According to GGA-PBEsol, CuCaAsF (P4/nmm) (+1% uniaxial strain along [100]) has a volume per atom of 16 A^3/atom. At the r2SCAN+D3(BJ) level, As5P3 (P1) (P1 order with 58% unlike pairs) shows a volume per atom of 22 A^3/atom. At the r²SCAN level, V2RhCo (P4/mmm) shows a volume per atom of 12 A^3/atom. According to GGA-PBEsol, Mg2SnSiN4 (I-4) (-2% uniaxial strain along [001]) has a volume per atom of 12 A^3/atom. At the r²SCAN level, ZnAsP (P3m1) shows a volume per atom of 17 A^3/atom. At the GGA-PBEsol level, RhBa3C3N3 (P63/m) (at 8 GPa) shows a volume per atom of 19 A^3/atom. At the SCAN+rVV10 level, FeAsP (P2/m) shows a volume per atom of 13 A^3/atom. At the WC level, Ruddlesden–Popper Cd2K3F7 shows a volume per atom of 18 A^3/atom. At the MEAM (force field) level, Co5Cu (P2/m) (+3% biaxial strain in the (010) plane) shows a volume per atom of 12 A^3/atom. According to GGA-PBEsol, Zn2HgCdTe4 (Cm) has a volume per atom of 31 A^3/atom. At the GGA-PBEsol level, MgV4Co5 (P4/mmm) shows a volume per atom of 12 A^3/atom. According to r²SCAN, AlZr12Si5C6 (P-62m) has a volume per atom of 16 A^3/atom. At the r²SCAN level, Zn2GeSiN4 (I-42m) shows a volume per atom of 11 A^3/atom. At the GGA-PBEsol level, Bi3La5 (P63/mcm) shows a volume per atom of 33 A^3/atom. According to r²SCAN, yuanjiangite (SnAu) (-0.75% uniaxial strain along [0001]) has a volume per atom of 23 A^3/atom. In the lab, unstrained SnAu (P63/mmc) shows a volume of 22.35 Å³/atom (diffraction). At the GGA-PBEsol level, GeSiCSn (I212121) (+1% uniaxial strain along [010]) shows a volume per atom of 18 A^3/atom.